Calculated properties

According to SevenNet-l3i5 (machine-learned potential), HfZrTi<sub>2</sub>Cr<sub>2</sub>Ru<sub>2</sub> [P-4m2, No. 115] has an atomic volume of 15.9 Å^3/atom. According to DFT-r2SCAN, Ir<sub>3</sub>Al [I4/mcm, tetragonal] (5 GPa) has an atomic volume of 13.9 Å^3/atom. At the DFT-HSE06 level, Ba<sub>2</sub>SrZr<sub>2</sub>TiO<sub>9</sub> [P-3m1, trigonal] shows an atomic volume of 13.8 Å^3/atom. According to r²SCAN+D3(BJ), InSiTe<sub>3</sub> [P-31m, trigonal] has an atomic volume of 31.3 Å^3/atom. At the DFT-PBEsol level, Sn<sub>2</sub>Ge<sub>5</sub>Te<sub>7</sub> [R-3m, rhombohedral] shows an atomic volume of 27.2 Å^3/atom. At the DFT-PBEsol level, Ni<sub>3</sub>Fe [P6<sub>3</sub>/mmc, hexagonal] shows an atomic volume of 10.6 Å^3/atom. When Ni3Fe (Pm-3m) is measured, the volume is 11.14 Å³/atom (diffraction). At the DFT-PBEsol level, VHg [R-3m, rhombohedral] (remark: not the ground state) shows an atomic volume of 16.9 Å^3/atom. At the DFT-r2SCAN level, CoAl6Ge2 [P-62m] (P-62m order with 50% unlike pairs) shows an atomic volume of 15.7 Å^3/atom.